Computed values

Compound, Space group, Case, Method, Remark, Result, observed
SiSe2, "P-3m1, trigonal", -, LDA, -, volume 20 Å³ per atom, SiSe2 (Ibam): volume = 28.25 Å³/atom (diffraction)
Co7Ta3W3, "R3m, rhombohedral", -, PBEsol, -, mass density 15.07 g/cc; avg. NN distance r_NN 2.479 Å; unit cell dimension a 4.748 Å; c lattice constant 25.51 Å; mean first-shell distance ⟨R⟩ for the Ta site 2.815 Å, -
SnO2, "P4_2/nmc, tetragonal", -, HSEsol, -, theoretical bandgap energy 2.4 eV, SnO2 (phase not stated): band gap = 3.6 eV (macroscopic bulk)
K2NiF4-type RuSr2O4, -, -1.6% biaxial strain in the (001) plane, MACE-MPA-0 (machine-learned potential), -, elastic strain energy 4.573 meV/atom; average in-plane stress (tensile positive) -3.506 GPa, -
Ni2SSe, P-6m2, at 1.5 GPa, PET-MAD-S 1.6 (machine-learned potential), without LO-TO splitting, highest phonon wavenumber at q = 0 (without LO–TO splitting) 253 cm⁻¹, -
Pb2FeNbO6, P4/mmm, on the lattice of Ba2FeNbO6, PBEsol, -, electronic DOS in a window of about ±0.2 eV centered on the Fermi energy 0.241 states/eV per atom; spin polarisation near the Fermi level -47.82 %; maximum site-projected spin moment 3.357 Bohr magnetons, "unstrained PbFe0.5Nb0.5O3 (alloy, rhombohedral perovskite, R3): ordered moment = 0.8 μB (polycrystal, for Fe, 77 K, neutron diffraction)"
cubic Fe3O4, -, -0.8% biaxial strain in the (001) plane, PBEsol, "doubtful: the average over energy may be far from the value at the Fermi level itself, and can even change the other way", spin polarisation near the Fermi level -73.31 %, -
SiO2, "P6_222, hexagonal", "+2% biaxial strain in the (10-10) plane, other dimensions held", HSE06@PBE, -, theoretical smallest direct gap 7.519 eV, "unstrained SiO2 (P42/mnm): optical gap = 8.75 eV (single crystal, 290 K, optical absorption threshold)"
AgTaNbMo3, Cmm2, -, PBEsol, -, electronic DOS in a window of about ±0.2 eV centered on the Fermi energy 0.798 states/eV per atom, -
rock-salt HfN, "Fm-3m, cubic", -, AM05+SOC, -, electronic DOS in a window of about ±0.2 eV centered on the Fermi energy 0.298 states/eV per atom; average v_F 10.88 10⁵ m/s, -
NiPtIr2Si4, "Pm, monoclinic", -3% biaxial strain in the (001) plane, PET-OMat-S (machine-learned potential), -, elastic strain energy 27.03 meV/atom; average in-plane stress (tensile positive) -10.51 GPa, -
CdI2, "R-3m, rhombohedral", -, LDA, -, theoretical bandgap energy 1.7 eV, CdI2 (phase not stated): band gap = 3.5 eV